{"formula": "KCr20S32", "sg": "P2/m", "xc": "r²SCAN", "remark": "the magnetic order is undecided", "maximum local magnetic moment [Bohr magnetons]": 2.74, "saturation magnetization [T]": 0.51, "absolute spin polarisation at the Fermi level [%]": 100, "E(lowest non-FM order) − E(FM) [meV per magnetic atom]": -1}
{"formula": "Fe3Ga4", "sg": "C2/m", "xc": "r²SCAN", "maximum local magnetic moment [Bohr magnetons]": 2.54, "saturation magnetization [T]": 0.00, "absolute spin polarisation at the Fermi level [%]": 0.00, "E(lowest non-FM order) − E(FM) [meV per magnetic atom]": -9, "expt.": "ordered moment 1.5 μB (base-centered monoclinic, for Fe, SQUID magnetometry), net moment 0.643 μB/atom (at a low temperature, from the saturation magnetisation, on a single crystal)"}